Computed values

crystal  space group  system  method  remark  volume [Å³/atom]  expt.
ScGe₃O₆H₃  R3m, No. 160  -  r2SCAN  -  14.1  -
MgMnSe₂  P4/mmm, No. 123  at 2.5 GPa  LDA  not the ground state  17.7  -
AgSn  P6/mmm, No. 191  -  r2SCAN  -  23.9  -
Ag2AuIn  P4/mmm  -  PBEsol  -  17.8  -
BaCu2O2  I41/amd  -  r2SCAN  -  16.5  volume = 16.48 Å³/atom (diffraction)
YLu₂TaO₇  Cmcm, No. 63  -  PBEsol  -  12.6  -
NaUN₄  R3̄m, No. 166  -  HSE06  -  13.2  -
CdHg₃Te₄  Pmn2₁, No. 31  -  PET-OMAD-S (machine-learned potential)  -  34.5  -
NiPtTe₁₀  C2/m, No. 12  -2% biaxial strain in the (001) plane  PBEsol  -  26.9  -
Pt₃Ni₅  I4̄m2, No. 119  -  PBEsol  -  12.3  -
NaCd₂AlTe₄  I4̄2m, No. 121  -  PBEsol  -  34.0  -
Pt₇Ni₄  P1̄, No. 2  -  PET-OMat-S (machine-learned potential)  -  14.0  -
HgHfN₂  P3m1, No. 156  -  r2SCAN+D3(BJ)-ATM  -  14.0  -
CoZn  Pmmn, No. 59  -  SCAN+rVV10  doubtful: it relaxed to a cell whose proportions differ from the given one's by over 8%  12.0  -
Ni₂AuAl  P4/mmm, No. 123  -  PBEsol  -  12.7  -
La₄PdPtAl₂  Pmm2, No. 25  -  r2SCAN  -  27.3  -